Computed values

Compound & Space group & System & Method & Remark & Result & experiment \\
\hline
Cs2InF5 & P4/mmm & - & GGA-PBEsol & - & atomic volume 23.1 Å³/atom & - \\
Ta2O5 & P-1 & on the lattice of V2O5 & LMBJ & - & electron effective mass m* 1.80 m_0 & - \\
VMnGaC & P-6m2 & - & PET-OMat-S (machine-learned potential) & - & bulk elastic modulus 155 GPa & - \\
rocksalt CoO & Fm-3m & +0.8% biaxial strain in the (110) plane & GGA-PBEsol & not the ground state & atomic volume 9.0 Å³/atom & unstrained CoO (Fm-3m): volume 9.71 Å³/atom (diffraction) \\
Mn5PtPdNi3 & Amm2 & - & HSE & - & net magnetization 2.38 μB/atom & - \\
YScCu2O4 & P-3m1 & -3.6% biaxial strain in the (0001) plane & SevenNet-l3i5 (machine-learned potential) & - & ΔE vs. the undeformed cell 20.40 meV per atom; mean in-plane stress σ_∥ (positive = tensile) -6.650 GPa & - \\
RaMnTeO6 & P312 & at 2 GPa & HSE & - & net magnetization 0.33 μB/atom & - \\
Ti2ZrMoSe8 & C2/m & +3% biaxial strain in the (100) plane, other dimensions held & r2SCAN+rVV10 & - & nearest-neighbor distance averaged over all atoms 2.591 Å; minimum first-shell distance around Se 2.564 Å; maximum distance from Se to its first-shell neighbors 2.687 Å & - \\
ZnMoO4 & C2/c & - & DFT-LDA & doubtful & reciprocal of the direction-averaged inverse hole effective mass 1.498 m_0 & - \\
C2H18CdN2O12S2 & P-1 & - & HSE06+D3(BJ) & - & computed band gap 6.45 eV & - \\
CsMg4Bi3 & P4/mmm & - & HSE & - & computed band gap 1.18 eV & - \\
SrAuS2 & C2/m & - & MACE-MPA-0 (machine-learned potential) & - & E_form -1.06 eV atom⁻¹ & - \\
TiNi5Cu2 & I4/mmm & - & r2SCAN+rVV10 & - & computed band gap 0.00 eV & - \\
TiSn2PtSe8 & P2/m & - & DFT-LDA & doubtful: it includes the strain energy of another functional's geometry & E_form -0.48 eV atom⁻¹ & - \\
Hf4PtGa & I422 & - & PET-OMAD-S (machine-learned potential) & - & elastic stiffness coefficient c44 44.96 GPa; ν_VRH 0.405; isotropic aggregate V_P 3.415 km s⁻¹; transverse sound velocity v_t of the polycrystalline aggregate 1.362 km s⁻¹; elastic Debye temperature θ_D 171.7 K & - \\
Hf3Al5 & Pmmm & on the lattice of Hf3Ga5 & r²SCAN & - & nearest-neighbor distance averaged over all atoms 2.829 Å; ⟨d_NN⟩ (Al site, 12-fold coordination) 2.911 Å & - \\
CdIn2S4 & R-3m & - & rev-vdW-DF2 & - & electron effective mass m* 0.34 m_0 & CdIn2S4 (phase not stated): electron mass 0.19 m_e (70 to 500 K, Hall and Seebeck effects) \\
C18H12 & C2/c & - & rVV10 & - & computed lowest direct band-gap energy E_dir 2.373 eV & optical gap 3.3 eV (20 K, transmission EELS) \\
In2O2Te & I4/mmm & - & SCAN+rVV10 & - & electronic density of states near the Fermi level (within about 0.2 eV) 0.183 states/eV per atom & - \\
ZnGeSe & P3m1 & on the lattice of HgGeSe & HSE & - & computed band gap 0.00 eV & - \\
Ti3VCrN5 & R3m & - & HSE & - & net magnetization 0.38 μB/atom & - \\
Cs2AlGaC4O12 & P-1 & -1% uniaxial strain along [100] & RS-DDH & - & computed lowest direct band-gap energy E_dir 8.028 eV; median optical transition energy 16.95 eV & - \\
Zr6SnBi2 & P-62m & - & GGA-PBEsol & - & bulk elastic modulus 112 GPa & - \\
Pb3ZnS3Se & R3m & - & HSE & - & computed band gap 0.42 eV & - \\